Calculations on a neutral Ta monovacancy (V_Ta) (site 1 of 3) in Ta3MoSe8 [P1] (24-atom supercell) with PBE+D3(BJ) yield an average outward breathing displacement of the defect's nearest neighbours of 0.010 Å and a largest displacement magnitude among host-lattice atoms of 0.105 Å. Experiment gives CV2 (Pbcn) a volume of 10.99 Å³/atom (diffraction). Calculations on CV2 [Pbcn] with PET-OMAD-S (machine-learned potential) yield a volume of 10.6 Å³ per atom. Calculations on GaAl2 [I4/mmm] with DFT (PBE) (remark: doubtful) yield a mean Fermi velocity ⟨v_F⟩ of 11.82 10⁵ m/s. Calculations on the (100) surface of HfTiO4 [I-4m2] (7.8 Å film) with hybrid DFT (HSE06) yield a CBM depth below vacuum of 3.38 eV. Experimentally, undoped AlAs (F-43m) has a band gap of 2.16 eV. Calculations on a neutral Al monovacancy (V_Al) in aluminum arsenide (AlAs) (32-atom supercell) with DFT (PBE) (remark: doubtful: the moment doesn't fit the electron count, so bands are partly filled on this k-mesh) yield a calculated largest gap near E_F of 1.144 eV and a calculated highest occupied to lowest unoccupied eigenvalue gap of 0.000 eV. Calculations on a 2D form of Ga6TeSe5 with AM05 yield a calculated largest gap near E_F of 2.153 eV and a calculated highest occupied to lowest unoccupied eigenvalue gap of 2.153 eV. In the lab, Sn (I41/amd) shows a work function of 4.38 eV (average of many determinations). Calculations on a (110)-oriented face-centered cubic tin surface (film thickness 5.1 Å) with DFT (PBE) yield a work function of 4.15 eV. With PET-OMAD-S (machine-learned potential), we obtain for the (10-10) surface of 1T-RhTe2 [P-3m1] (13.5 Å film) a γ_surf of 0.81 J/m2. Calculations on a (010)-oriented ordered Zr0.5Ti0.5Si2 surface [Amm2] (film thickness 7.2 Å) with DFT (r2SCAN) yield a γ_surf of 2.03 J/m2. With DFT-LDA, we obtain for a Te dopant on a Br site (Te_Br) in ordered TiNCl0.5Br0.5 [Pmm2] (site fraction 1/4) a calculated highest occupied to lowest unoccupied eigenvalue gap of 0.000 eV. Calculations on a neutral Zr self-interstitial (Zr_i) in ordered Hf0.25Zr0.75O2 [I-42m] (24-atom supercell, referenced to the pure elements) with DFT (PBEsol) yield a formation energy E_f of 2.39 eV. With DFT (PBE), we obtain for ZnCd2Sb2P4 [P-42m] (remark: doubtful: the cell and its end members may not have kept one structure) a mixing enthalpy with respect to P-43m Zn3Sb2P4 and P-43m Cd3Sb2P4 of -7.493 meV atom⁻¹. With DFT (PBE), we obtain for the (100) surface of AgCuIn4 [I422] (13.7 Å film) a work function of 3.94 eV. Calculations on SnGeSi [P3m1] with rSCAN yield an electronic density of states near the Fermi level (within about 0.4 eV) of 0.062 states/eV per atom. With revPBE, we obtain for a neutral S monovacancy (V_S) (next to 3 W) in NbWS4 [P-6m2] (24-atom supercell, referenced to the pure elements) (remark: doubtful: it includes the strain energy of another functional's geometry) a formation energy E_f of 3.00 eV. With DFT (PBEsol), we obtain for a (100)-oriented Ga2AlAs2Sb surface [I-4m2] (film thickness 8.4 Å) (remark: doubtful: it includes the strain energy of another functional's geometry) a γ_surf of 0.65 J/m2. In experiments on undoped ZrO2 (tetragonal, P42/nmc), the band gap is 5.8 eV. With HSE03, we obtain for neutral Li in an interstitial position (Li_i) in tetragonal zirconium dioxide (24-atom supercell) a calculated largest gap near E_F of 5.138 eV, a calculated highest occupied to lowest unoccupied eigenvalue gap of 0.120 eV and a largest on-site spin moment of 0.076 Bohr magnetons. Calculations on a sheet of SnSb2Te4 [R-3m] (2 layers) with rev-vdW-DF2 yield a CBM depth below vacuum of 4.51 eV. Calculations on BeAlGaO4 [P21/m] with DFT (PBE) yield a direction-averaged hole mass m_h (harmonic mean) of 2.637 mₑ, an isotropic shear modulus μ (Hill approximation) of 57.40 GPa, an aggregate Young's modulus Y (VRH) of 152.7 GPa, a highest zone-center phonon frequency of the computed cell of 847.4 1/cm, a mixing enthalpy with respect to P21/m BeGa2O4 and P21/m BeAl2O4 of 7.013 meV atom⁻¹ and a Poisson's ratio (Voigt–Reuss–Hill average) of 0.330. Calculations on a 2D form of germanium monoxide (GeO) [P4/nmm] (1-layer) with DFT-LDA yield a calculated band gap of 2.01 eV. Calculations on a (11-20)-oriented RuMo surface [R-3m] (film thickness 5.5 Å) with DFT (PBEsol) (remark: doubtful: it includes the strain energy of another functional's geometry) yield a γ_surf of 2.99 J/m2. Calculations on L12 Pd3Sn [Pm-3m] with DFT-LDA yield a calculated band gap of 0.00 eV. With MACE-MPA-0 (machine-learned potential), we obtain for NbMoS2Se2 [Pm] (remark: doubtful: it includes the strain energy of another functional's geometry) a heat of formation of -0.83 eV atom⁻¹. Calculations on Al2Ga2CO4 [Cc] with DFT (r2SCAN) yield a calculated band gap of 3.82 eV. With PET-OMAD-S (machine-learned potential), we obtain for the (010) surface of CaCdS2O8 [Amm2] (6.9 Å film) a γ_surf of 0.23 J/m2. Calculations on the (11-20) surface of AlGaN2 [P3m1] (7.9 Å film) with HSE06@PBE yield a calculated min. direct gap of 3.288 eV. Calculations on Si substituting for Bi in InBiC3N6 [R3c] (1 in 4) with PBE+D3 (remark: doubtful) yield a net spin magnetic moment per cell of 0.124 Bohr magnetons and a largest on-site spin moment of 0.048 Bohr magnetons. With DFT (PBE), we obtain for SnPtS2Se2 [C2/m] a calculated min. direct gap of 0.934 eV. Calculations on a (100)-oriented NbAsP surface [C2/m] (film thickness 12.1 Å) with DFT (PBEsol) (remark: doubtful: it includes the strain energy of another functional's geometry) yield a γ_surf of 1.67 J/m2. With rigid-ion Morse (force field), we obtain for ordered Sn0.5Si0.5O2 [I41md] a volume of 10.2 Å³ per atom. With HSE06@PBE, we obtain for lithium niobite (LiNbO2) a calculated band gap of 2.43 eV. Calculations on Hf3NbTi4Si8 [Pmm2] with AM05 yield an electronic density of states near the Fermi level (within about 0.4 eV) of 0.574 states/eV per atom.